First-principles data

Crystal & Symmetry & System & Theory & Remark & net magnetization [μB per atom] & lab value \\
\hline
orthorhombic TaCo6Al5 (010) & No. 65 & slab thickness = 18.3 Å & DFT-HSE06 & - & 0.38 & - \\
monoclinic MgVI4 & No. 10 & ultrathin sheet, number of layers: 1 & MS1 & - & 0.50 & - \\
Mg2Cr2O7 & C2/m & (110) surface, 14.8 Å film & r2SCAN+rVV10 & - & 0.18 & - \\
rhombohedral SmOF (samarium oxyfluoride) & No. 166 & - & DFT-PBEsol & - & 1.67 & - \\
rhombohedral Co3Ni (11-20) & No. 166 & slab thickness = 4.9 Å & DFT-HSE06 & - & 1.68 & - \\
tetragonal PuOBr (plutonium oxybromide) & No. 129 & (100) slab, slab thickness = 10.1 Å & DFT-PBEsol & - & 1.67 & - \\
orthorhombic CoCrO4 (cobalt chromate) & No. 63 & - & BEEF-vdW & - & 0.16 & - \\
trigonal Ti3IrCo2 & No. 164 & - & HSEsol & - & 0.44 & - \\
PtPdNi2 & - & (11-20) film, about 8 Å thick, with Fe for the outermost Pd & DFT-PBEsol & - & 0.79 & - \\
Mn2Fe5Co & P-6m2 & - & DFT-PBEsol & doubtful & 0.03 & - \\
rhombohedral Co3Zn & No. 166 & - & HSEsol & - & 1.38 & - \\
orthorhombic NiFe3Co3 & No. 42 & - & DFT-r2SCAN & - & 2.10 & - \\
tetragonal BaMnRhP2 (100) & No. 119 & slab thickness = 3.9 Å & DFT-HSE06 & - & 0.87 & - \\
Cs4IrS2O2 & P-1 & - & DFT (LDA) & doubtful: the smearing may have much effect on the result & 0.12 & - \\
hexagonal PtNi2Cu3 (11-20) & No. 187 & slab thickness = 5.2 Å & DFT-HSE06 & doubtful & 0.32 & - \\
rhombohedral YTiO3 & No. 161 & - & HSEsol & - & 0.20 & YTiO3 (Pnma): net moment = 0.168 μB/atom (in a field of 7 T along the easy axis, at 5 K, by SQUID magnetometry, on a single crystal) \\
RuCo2Al & - & slab model of the (110) surface, approx. thickness 8 Å, Ti instead of the outermost Al & DFT-PBEsol & - & 0.85 & - \\
monoclinic Co5Ni & No. 6 & - & OFR2 & - & 1.48 & - \\
TiCrCl6 & - & ultrathin sheet & HSEsol & - & 0.50 & - \\
VBiO3 & Pnma & - & DFT-HSE06 & - & 0.40 & - \\
RuIr2Co2 & - & (0001) film, about 10 Å thick (on the ordered crystal's own axes) & optB86b-vdW & - & 0.48 & - \\
tetragonal CsRbFeH4 & No. 119 & - & HSE12s & - & 0.57 & - \\
Pd5Ni7 & - & slab model of the (100) surface, t_film ≈ 12 Å, surface ∥ parent {10-12}_hex, Ge replacing the outermost Pd & DFT-PBEsol & - & 0.41 & - \\
Fe2Ni3Cu & P4/mmm & (110) surface, 7.0 Å film & DFT-r2SCAN & - & 1.35 & - \\
monoclinic NaMnSi2O6 (110) & No. 15 & slab thickness = 12.6 Å & DFT-r2SCAN & - & 0.40 & - \\
Pt5Ni & Cmmm & (010) surface, 5.8 Å film & DFT-r2SCAN & - & 0.38 & - \\
trigonal Mn2NiO8 & No. 147 & ultrathin sheet, 3-layer-thick film & MS-B86bl & - & 0.18 & - \\
tetragonal SrCo2Sb2 (101) & No. 139 & slab thickness = 4.0 Å & DFT-r2SCAN & doubtful & 0.80 & - \\
tetragonal ScMnGe (100) & No. 129 & slab thickness = 9.5 Å & DFT (LDA) & - & 0.64 & - \\
BaOsF6 & R-3 & (11-20) surface, 11.2 Å film & HISS & - & 0.25 & - \\
tetragonal Mg6CoNiAu4 & No. 139 & - & DFT-r2SCAN & - & 0.11 & - \\
tetragonal CoNi2Cu (100) & No. 139 & slab thickness = 5.2 Å & PBEsol+SOC & - & 0.78 & - \\